RPBE run on trigonal HfSSe in P3m1, As_S center, 1/9 substitution finished: calculated largest Eg near the Fermi energy = 0.376 eV, calculated occupied-unoccupied gap = 0.000 eV
DFT-PBE run on rhombohedral Sn2SiC in R3m, (11-20) facet, 5.8 Å thick film finished: calculated bandgap = 0.0 eV
MACE-MPA-0 (machine-learned potential) run on purple plague (AuAl2) in Fm-3m finished: V/N = 19 Å^3/atom [experiment: volume = 18.00 Å³/atom (diffraction)]
r2SCAN+rVV10 run on hexagonal ZrWN2 in P-6m2, (11-20) facet, 5.5 Å thick film finished: electronic density of states near the Fermi level (within about 0.2 eV) = 0.200 states/eV per atom
rVV10 run on trigonal MoSeTe in P3m1, nanosheet, 2 layers thick (remark: doubtful) finished: electron affinity = 4.9 eV
DFT (LDA) run on tetragonal Sn2Pb2SeS3 in P4/mmm (remark: doubtful: the cell and its end members may not have kept one structure) finished: Pb4SeS3–Sn4SeS3 mixing energy (Pm-3m endmembers as reference) = 6.887 meV per atom
SevenNet-l3i5+D3(BJ) (machine-learned potential) run on monoclinic Ga7AlAs8 in Pm, neutral As_Ga center (site 5 of 5), 32-site supercell, all Δμ = 0 relative to the elemental phases finished: formation energy E_f = 1.0 eV
DFT (LDA) run on α-Sn, (001) facet, H-terminated 9.8 Å slab finished: electron affinity = 4.2 eV
DFT (LDA) run on orthorhombic InGa2BP4 in Pmm2, Zn_Ga center (site 2 of 2), 25% Zn doping finished: calculated occupied-unoccupied gap = 0.000 eV
DFT-r2SCAN run on C in Fd-3m, (110) surface, 5.0 Å film, hydrogen-capped finished: slab thickness between the outermost non-H nuclei = 3.730 Å, smallest separation between two non-hydrogen atoms = 1.522 Å
DFT-PBE run on trigonal GeSi11 in P3m1, As_Ge center, 1/4 substitution (remark: doubtful: the moment doesn't fit the electron count, so bands are partly filled on this k-mesh) finished: calculated largest Eg near the Fermi energy = 0.207 eV, calculated occupied-unoccupied gap = 0.000 eV
MACE-MPA-0 (machine-learned potential) run on kyanite (Al2SiO5), neutral V_O center (site 3 of 10), 32-site supercell, all Δμ = 0 relative to the elemental phases finished: formation energy E_f = 6.3 eV
DFT-PBE run on trigonal Ca2Mg2CdCuS6 in P31m (remark: doubtful) finished: electronic density of states near the Fermi level (within about 0.4 eV) = 0.332 states/eV per atom
DFT-PBE run on tetragonal Pb2HfTiO6 in I4mm, Sb_Pb center, 1/8 substitution (remark: doubtful: the moment doesn't fit the electron count, so bands are partly filled on this k-mesh) finished: net μ_spin per cell = 0.704 μ_B, highest spin moment of any atom = 0.224 μ_B
revTPSS run on HfPtSi in Pnma, (010) surface, 7.8 Å film finished: E_vac − EF = 4.5 eV
PBEsol+U run on rhombohedral TiSiC2 in R3m, neutral O_i center, calculated in a cell of 28 atoms finished: calculated largest Eg near the Fermi energy = 1.094 eV, calculated occupied-unoccupied gap = 1.094 eV
WC run on tetragonal Cu2TlS2 in I4/mmm, (101) facet, 3.6 Å thick film finished: E_vac − EF = 5.1 eV
optB86b-vdW run on CuPt-ordered InAlP2 in R3m, Sn substituting for P (next to 3 Al and 1 In), 1 in 14 (remark: doubtful: the moment doesn't fit the electron count, so bands are partly filled on this k-mesh) finished: net μ_spin per cell = 0.776 μ_B, highest spin moment of any atom = 0.134 μ_B
r2SCAN+rVV10 run on CsCl-type RuTi, (110) facet, 8.7 Å thick film finished: electronic density of states near the Fermi level (within about 0.2 eV) = 0.650 states/eV per atom
DFT-PBEsol run on chalcopyrite MgSnP2, (110) facet, 8.4 Å thick film finished: IP = 5.3 eV
DFT-r2SCAN run on epsilon-Ti2N, (001) facet, 4.5 Å thick film (remark: doubtful: it includes the strain energy of another functional's geometry) finished: surface energy per unit area = 2.9 J m⁻²
PBE+D3(BJ) run on Bi2Te2Se in R3m, sheet, 1 layer finished: energy of cleavage = 0.5 J m⁻²
revPBE run on B2 MgAu in Pm-3m (remark: doubtful) finished: electronic density of states near the Fermi level (within about 0.4 eV) = 0.316 states/eV per atom
DFT-PBEsol run on tetragonal SrIr2 in I41/amd, La_Sr center, -1% equibiaxial strain parallel to (001), La doping level 12.5% finished: electronic density of states near the Fermi level (within about 0.4 eV) = 0.891 states/eV per atom
PET-OMat-S (machine-learned potential) run on tetragonal Sr2CuO2Br2 in I4/mmm, (100) facet, 8.0 Å thick film finished: surface energy per unit area = 0.7 J m⁻²
SevenNet-l3i5 (machine-learned potential) run on ferroelectric orthorhombic HfO2 finished: E_f = -3.5 eV/atom [experiment: HfO2 (phase not stated): formation enthalpy = -1120 kJ/mol (298 K)]
WC run on MnP-type PdSi in Pnma, (100) facet, 13.9 Å thick film finished: calculated bandgap = 0.0 eV [experiment: bulk PdSi (B31, Pnma): band gap = 0 eV (a metal, no gap)]
PBE+D3(BJ) run on rhombohedral Sb2Se3 finished: a-axis length = 4.025 Å, c = 28.01 Å [experiment: Sb2Se3 (R-3m): a = 4.02 Å (film, 15 nm, RHEED)]
DFT-PBE run on L10 MnGa, (110) facet, 13.4 Å thick film finished: net magnetic moment μ = 1.4 μ_B/atom
DFT-PBE run on PdPtS2, (100) slab, ~9 Å thick ({101} of the parent tetragonal lattice) finished: IP = 5.4 eV
PBE+D3(BJ) run on Cd6ZnHgSe8 in P1 (remark: doubtful: it includes the strain energy of another functional's geometry) finished: Cd3ZnSe4–Cd3HgSe4 mixing energy (Pc endmembers as reference) = -0.944 meV per atom
DFT-PBEsol run on monoclinic NiFe in C2, (100) facet, 6.0 Å thick film finished: mean nearest-neighbour (NN) spacing = 2.429 Å, vertical distance between the film's topmost and bottommost nuclei = 4.126 Å, minimum nearest-neighbour distance = 2.418 Å